First-principles data

We ran r2SCAN on CoIrGa2 (Fm-3m, #225) and found that its largest atom-resolved magnetic moment is 1.23 μ_B, its magnetisation μ0M is 0.00 T, its Fermi-level spin polarization magnitude is 0.00 % and its energy by which FM order is favored over the best competing order is -93 meV per magnetic atom.
When V7SiO20 (P-1, #2) is calculated with r²SCAN+U, the largest atom-resolved magnetic moment is 0.51 μ_B, the magnetisation μ0M is 0.00 T and the energy by which FM order is favored over the best competing order is -2 meV per magnetic atom.
We ran r2SCAN on MnZnGe (Amm2) and found that its largest atom-resolved magnetic moment is 4.07 μ_B, its magnetisation μ0M is 0.00 T, its Fermi-level spin polarization magnitude is 0.00 % and its energy by which FM order is favored over the best competing order is -143 meV per magnetic atom.
When GdCu8Mg3Si4PTe3Se12 (Pm, #6) is calculated with r2SCAN (remark: the magnetic order is undecided), the largest atom-resolved magnetic moment is 6.97 μ_B, the magnetisation μ0M is 0.11 T and the energy by which FM order is favored over the best competing order is -3 meV per magnetic atom.
When Lu3HfV4O12 (Pm) is calculated with r2SCAN, the largest atom-resolved magnetic moment is 1.74 μ_B, the magnetisation μ0M is 0.00 T and the Fermi-level spin polarization magnitude is 0.00 %.
We ran r²SCAN+rVV10 on Ag2TiNbSe4 (Cm, #8) (remark: the magnetic order is undecided) and found that its largest atom-resolved magnetic moment is 0.78 μ_B, its magnetisation μ0M is 0.07 T, its Fermi-level spin polarization magnitude is 81 % and its energy by which FM order is favored over the best competing order is 2 meV per magnetic atom.
We ran r2SCAN on Ce2TaC2 (Immm) (remark: the magnetic order is undecided) and found that its largest atom-resolved magnetic moment is 0.37 μ_B, its magnetisation μ0M is 0.14 T, its Fermi-level spin polarization magnitude is 35 % and its energy by which FM order is favored over the best competing order is 0.0 meV per magnetic atom.
We ran HSE06 on Ca2La2Mn2O9 (P321, #150) (remark: the magnetic order is undecided) and found that its largest atom-resolved magnetic moment is 2.52 μ_B, its magnetisation μ0M is 0.12 T and its energy by which FM order is favored over the best competing order is -2.5 meV per magnetic atom.
When wilhelmkleinite (ZnFe2(AsO4)2(OH)2) is calculated with r²SCAN+U, the largest atom-resolved magnetic moment is 3.96 μ_B, the magnetisation μ0M is 0.00 T and the energy by which FM order is favored over the best competing order is -44 meV per magnetic atom.
We ran r²SCAN+U on K2MoSi3O9 (P-1, #2) (remark: the magnetic order is undecided) and found that its largest atom-resolved magnetic moment is 1.14 μ_B, its magnetisation μ0M is 0.11 T and its energy by which FM order is favored over the best competing order is 0.0 meV per magnetic atom.
When LaNi4 (R-3m) is calculated with PBEsol (remark: the magnetic order is undecided), the largest atom-resolved magnetic moment is 0.32 μ_B, the magnetisation μ0M is 0.13 T, the Fermi-level spin polarization magnitude is 28 % and the energy by which FM order is favored over the best competing order is 0.0 meV per magnetic atom.
We ran r2SCAN on FePt2Cu (P4/mmm) and found that its largest atom-resolved magnetic moment is 3.50 μ_B, its magnetisation μ0M is 0.00 T, its Fermi-level spin polarization magnitude is 0.00 % and its energy by which FM order is favored over the best competing order is -142 meV per magnetic atom.
We ran HSEsol on Ni8OSe15 (P1, #1) and found that its largest atom-resolved magnetic moment is 1.45 μ_B and its magnetisation μ0M is 0.00 T.
We ran r2SCAN on HeLu12N6 (P-6m2, #187) (remark: the magnetic order is undecided) and found that its largest atom-resolved magnetic moment is 0.29 μ_B, its magnetisation μ0M is 0.09 T, its Fermi-level spin polarization magnitude is 7 % and its energy by which FM order is favored over the best competing order is -0.2 meV per magnetic atom.
When CoTeSe (Pbca, #61) is calculated with r2SCAN, the largest atom-resolved magnetic moment is 1.16 μ_B, the magnetisation μ0M is 0.20 T, the Fermi-level spin polarization magnitude is 100 % and the energy by which FM order is favored over the best competing order is 23 meV per magnetic atom.
We ran r²SCAN+U on La2NiIrO6 (P21/c, #14) and found that its largest atom-resolved magnetic moment is 1.66 μ_B, its magnetisation μ0M is 0.09 T and its energy by which FM order is favored over the best competing order is -8 meV per magnetic atom.
When Sc3Co2Al (Fd-3m) is calculated with r2SCAN, the largest atom-resolved magnetic moment is 1.23 μ_B, the magnetisation μ0M is 0.00 T, the Fermi-level spin polarization magnitude is 0.00 % and the energy by which FM order is favored over the best competing order is -21 meV per magnetic atom.
We ran r²SCAN+U on Li2Ni23O24 (R-3m, #166) and found that its largest atom-resolved magnetic moment is 1.67 μ_B, its magnetisation μ0M is 0.05 T and its energy by which FM order is favored over the best competing order is -104 meV per magnetic atom.
When MnN (F-43m, #216) is calculated with r²SCAN+rVV10, the largest atom-resolved magnetic moment is 2.80 μ_B, the magnetisation μ0M is 0.00 T, the Fermi-level spin polarization magnitude is 0.00 % and the energy by which FM order is favored over the best competing order is -150.5 meV per magnetic atom. Experimentally, MnN (theta-MnN, tetragonally distorted NaCl type, I4/mmm) has an ordered moment of 3.3 μB (for Mn, 300 K, neutron powder diffraction).
When FeNiAs (Pm) is calculated with r2SCAN, the largest atom-resolved magnetic moment is 2.89 μ_B, the magnetisation μ0M is 0.00 T, the Fermi-level spin polarization magnitude is 0.00 % and the energy by which FM order is favored over the best competing order is -73 meV per magnetic atom.
We ran r2SCAN on VFe5CoPd (P4/mmm, #123) and found that its largest atom-resolved magnetic moment is 3.03 μ_B, its magnetisation μ0M is 0.00 T and its Fermi-level spin polarization magnitude is 0.00 %.
We ran r2SCAN on Mn2HfN3 (C2/m, #12) and found that its largest atom-resolved magnetic moment is 3.65 μ_B, its magnetisation μ0M is 0.00 T, its Fermi-level spin polarization magnitude is 0.00 % and its energy by which FM order is favored over the best competing order is -94 meV per magnetic atom.
We ran r2SCAN on Sr4ON2 (P2/m, #10) (remark: the magnetic order is undecided) and found that its largest atom-resolved magnetic moment is 0.22 μ_B, its magnetisation μ0M is 0.00 T, its Fermi-level spin polarization magnitude is 86 % and its energy by which FM order is favored over the best competing order is 2 meV per magnetic atom.
We ran PBEsol on KV2O5 (Pmmn, #59) and found that its largest atom-resolved magnetic moment is 0.29 μ_B, its magnetisation μ0M is 0.00 T and its energy by which FM order is favored over the best competing order is -20 meV per magnetic atom.
We ran r²SCAN+rVV10 on Rb2ZnFe2Te4 (Ibam) and found that its largest atom-resolved magnetic moment is 3.34 μ_B, its magnetisation μ0M is 0.00 T and its energy by which FM order is favored over the best competing order is -40.2 meV per magnetic atom.
We ran r²SCAN+rVV10 on Hf3CoCu3Si2 (P-62m) (remark: the magnetic order is undecided) and found that its largest atom-resolved magnetic moment is 0.84 μ_B, its magnetisation μ0M is 0.00 T, its Fermi-level spin polarization magnitude is 0.00 % and its energy by which FM order is favored over the best competing order is -1 meV per magnetic atom.
We ran r2SCAN on Hf2Co3Ga (P63/mmc, #194) and found that its largest atom-resolved magnetic moment is 1.43 μ_B, its magnetisation μ0M is 0.00 T, its Fermi-level spin polarization magnitude is 0.00 % and its energy by which FM order is favored over the best competing order is -27 meV per magnetic atom.
We ran r2SCAN on Cu3Se2 (P-421m) (remark: the magnetic order is undecided) and found that its largest atom-resolved magnetic moment is 0.11 μ_B, its magnetisation μ0M is 0.07 T, its Fermi-level spin polarization magnitude is 25 % and its energy by which FM order is favored over the best competing order is 2 meV per magnetic atom.
When Ba7Ir2O13 (P-1) is calculated with r2SCAN, the largest atom-resolved magnetic moment is 1.15 μ_B, the magnetisation μ0M is 0.00 T and the energy by which FM order is favored over the best competing order is -23.9 meV per magnetic atom.
We ran r2SCAN on Co2NiPt3 (Cmmm) and found that its largest atom-resolved magnetic moment is 2.22 μ_B, its magnetisation μ0M is 0.91 T, its Fermi-level spin polarization magnitude is 59 % and its energy by which FM order is favored over the best competing order is 30 meV per magnetic atom.
We ran r2SCAN on YZrMnAl3 (P63mc, #186) and found that its largest atom-resolved magnetic moment is 3.61 μ_B, its magnetisation μ0M is 0.00 T, its Fermi-level spin polarization magnitude is 0.00 % and its energy by which FM order is favored over the best competing order is -28 meV per magnetic atom.
When Rb8Mo3O12(AsO4) (P-1, #2) is calculated with r2SCAN (remark: the magnetic order is undecided), the largest atom-resolved magnetic moment is 0.43 μ_B, the magnetisation μ0M is 0.02 T and the energy by which FM order is favored over the best competing order is 0.0 meV per magnetic atom.